First-principles data

monoclinic InGaAlP₃ (space group Cm)
functional: PBE
atomic volume: 23 Å^3/atom

GeHf5N8 (space group Pm)
functional: GLLB-SC
theoretical bandgap: 2.8 eV

orthorhombic ScPb₂NbO₆ (space group Amm2)
functional: PBEsol
direction-averaged hole mass mh (harmonic mean): 0.567 mₑ

In2Ga2P3Sb (space group Amm2), -1.6% uniaxial strain along [100]
functional: LDA
atomic volume: 24 Å^3/atom

rhombohedral Nb₂BO (space group R3̄m)
functional: PBEsol
DOS within ~0.2 eV of EF: 0.282 states/eV per atom
mean magnitude of the group velocity on the Fermi surface: 7.279 10⁵ m/s

KScZr2O6 (space group Amm2)
functional: HSE06
theoretical bandgap: 5.1 eV

InCu7O4 (space group C2/m), +1% uniaxial strain along [001]
functional: LDA (VWN)
theoretical min. direct gap: 0.636 eV

LiSbBr₄, freestanding sheet
functional: LDA
E_vac − E_CBM: 4.8 eV

tetragonal Ba₂Ca₃As₂O₂ (space group I4/mmm)
functional: PBE
theoretical bandgap: 1.1 eV

orthorhombic TaAg (space group Cmmm)
functional: TPSS
atomic volume: 17 Å^3/atom

C15 MgZn2 (space group Fd-3m), -3% biaxial strain in the (001) plane, other dimensions held
functional: r2SCAN
remark: doubtful
total energy per atom referenced to zero strain: 19.63 meV atom⁻¹

CdI2-type SnSe₂, (0001) plane strained biaxially by -1%
functional: LDA+SOC
total energy per atom referenced to zero strain: 1.797 meV atom⁻¹
average in-plane stress (tensile positive): -1.182 GPa

InGeSbTe4 (space group I-4m2), at 4 GPa
functional: PBEsol
a: 5.851 Å
cell length c: 11.43 Å
calculated density: 6.960 g/cm³
nearest-neighbor distance averaged over all atoms: 2.875 Å
distance from antimony to the closest atom in its first coordination shell: 2.926 Å
longest center-to-vertex distance in the Sb coordination polyhedron: 3.011 Å
measured: InGeSbTe4 (trigonal) at ambient pressure: density 6.4722 g/cm³ (X-ray density from lattice parameters)

tetragonal Mn₃Se₂ (space group P4mm)
functional: PBE
DOS within ~0.2 eV of EF: 0.629 states/eV per atom
spin polarization near the Fermi level: 38.49 %
largest atomic spin magnetic moment: 4.109 Bohr magnetons

ceria (CeO2) (space group Fm-3m)
functional: MACE-MPA-0 (machine-learned potential)
remark: without LO-TO splitting
maximum zone-center phonon frequency (no LO-TO splitting): 410 cm^-1
measured: highest zone-centre phonon 462 cm⁻¹ (cubic fluorite, powder, Raman spectroscopy)

tetragonal SrTiO₃ (space group P4mm)
functional: GW (G0W0@PBE)
theoretical min. direct gap: 3.818 eV
measured: SrTiO3 (perovskite, Pm-3m): smallest direct gap 3.75 eV (ellipsometry)

β-Ge3N4 (space group P63/m), -1.5% biaxial strain in the (0001) plane, other dimensions held
functional: PBE
electron effective mass m*: 0.25 mₑ

trigonal Ge₃C (space group P3̄m1)
functional: r²SCAN+rVV10
atomic volume: 17 Å^3/atom

1T-SnSSe
functional: PBE+D3(BJ)
theoretical bandgap: 0.7 eV
measured: SnSSe (alloy, P-3m1): band gap 1.59 eV (nanostructure, diffuse reflectance)

orthorhombic TaNbO₅ (space group Pmn2₁), -3% [001] uniaxial strain
functional: PBEsol
total energy per atom referenced to zero strain: 8.880 meV atom⁻¹
uniaxial tensile stress (negative in compression): -6.639 GPa

monoclinic Mg₆CdZnO₈ (space group P2/m), (010) plane strained biaxially by +0.5%
functional: PET-MAD-S 1.6 (machine-learned potential)
atomic volume: 10 Å^3/atom

alpha-quartz GeO2 (space group P3221)
functional: rigid-ion Morse (force field)
atomic volume: 17 Å^3/atom
measured: volume 13.54 Å³/atom (298 K, diffraction)

Sn4C3Ge (space group P3m1), +1.5% biaxial strain in the (11-20) plane
functional: PBEsol
DOS within ~0.2 eV of EF: 0.272 states/eV per atom
total energy per atom referenced to zero strain: 4.557 meV atom⁻¹
average in-plane stress (tensile positive): 2.823 GPa

Pb2TiSnO6 (space group P4/mmm), at 9 GPa
functional: PBEsol
theoretical min. direct gap: 1.795 eV